* Mn2Ni8Ga3Al2Si(113) surface [P4mm]: r2SCAN E_surf 1.71 J/m²
* Be2Si2AsP3 [C2]: r2SCAN highest principal lattice thermal conductivity (LTC) at 300 K from an r2SCAN phonon BTE calculation 85.93 W/m·K
* Si2O [P63/mmc]: r2SCAN+D4 bulk modulus 95 GPa
* AcBi2 [C2/m]: r2SCAN+rVV10 formation energy per atom -0.85 eV/atom
* chalcopyrite copper gallium sulfide [I-42d]: r2SCAN+rVV10 mean atomic volume 18.4 Å^3/atom; vs experimental value: volume 18.75 Å³/atom (diffraction)
* Mg2GaAlO5 [Cc]: r2SCAN magnetization M 0.00 Bohr magnetons per atom
* Au3Sn5P6 [I-43m], temperature: 600, bands: hse06, carriers: holes, doping: 19: strained cells' levels (r2SCAN, without spin-orbit coupling) deformation potential constant for holes 3.3 eV
* PbLaBi3Nb2O11Te [P21]: Meep, on r2SCAN with the gap of HSE06 wire grid polarizer contrast ratio at 248 nm 61.4 dB, TM transmittance of the wire-grid polarizer at 248 nm 41 %